First-principles data

crystal  symmetry  system  method  result  experiment
AsSb3  Cm, #8  ε_biax = -0.5% in the (100) plane  rVV10  length of lattice vector a 12.18 Å; b-axis length 4.207 Å; cell length c 4.842 Å; D_calc 5.900 g/cc; average nearest-neighbor distance ⟨d_NN⟩ 2.778 Å; distance from arsenic to the closest atom in its first coordination shell 2.710 Å  -
BeBr2  Ibam  -  r²SCAN+D3(BJ)  length of lattice vector a 5.512 Å; b-axis length 10.40 Å; cell length c 5.526 Å; D_calc 3.539 g/cc; average nearest-neighbor distance ⟨d_NN⟩ 2.189 Å  a = 5.569, b = 10.405, c = 5.543 Å (diffraction, on the paper's own axes), density 3.465 g/cm³ (orthorhombic, 298 K)
HgMg2S3  P63mc  -  DFT-PBE  length of lattice vector a 4.102 Å; cell length c 20.03 Å; D_calc 3.930 g/cc; average nearest-neighbor distance ⟨d_NN⟩ 2.487 Å  -
TiSi3C4  P3m1, #156  at 1.5 GPa  DFT-PBEsol  length of lattice vector a 3.113 Å; cell length c 20.68 Å; D_calc 3.448 g/cc; average nearest-neighbor distance ⟨d_NN⟩ 1.904 Å; distance from titanium to the closest atom in its first coordination shell 1.958 Å; maximum distance from Ti to its first-shell neighbors 2.067 Å  -
stannite-type SnHgCu2Se4  -  +3% [001] uniaxial strain  DFT-r2SCAN  length of lattice vector a 5.799 Å; cell length c 11.83 Å; D_calc 6.363 g/cc; average nearest-neighbor distance ⟨d_NN⟩ 2.478 Å; distance from mercury to the closest atom in its first coordination shell 2.690 Å; maximum distance from Hg to its first-shell neighbors 2.690 Å  unstrained SnHgCu2Se4 (tetragonal, I-42m): a = 5.825 Å, density 6.514 g/cm³ (calculated from lattice parameters, X-ray)
TiSi6C7  R3m  +1.5% biaxial strain in the (0001) plane  DFT-PBEsol  length of lattice vector a 3.150 Å; cell length c 53.60 Å; D_calc 3.249 g/cc; average nearest-neighbor distance ⟨d_NN⟩ 1.903 Å; distance from titanium to the closest atom in its first coordination shell 1.988 Å; maximum distance from Ti to its first-shell neighbors 2.054 Å  -
AlBN2  Pmmn, #59  -  rev-vdW-DF2  length of lattice vector a 2.768 Å; b-axis length 5.425 Å; cell length c 5.052 Å; D_calc 2.881 g/cc; average nearest-neighbor distance ⟨d_NN⟩ 1.556 Å; distance from nitrogen to the closest atom in its first coordination shell 1.456 Å  -
Ni3PtFe4  C2/m, #12  ε_biax = +1.5% in the (001) plane  DFT-PBE  length of lattice vector a 8.287 Å; b-axis length 3.679 Å; cell length c 7.128 Å; D_calc 10.14 g/cc; average nearest-neighbor distance ⟨d_NN⟩ 2.498 Å; distance from iron to the closest atom in its first coordination shell 2.469 Å  -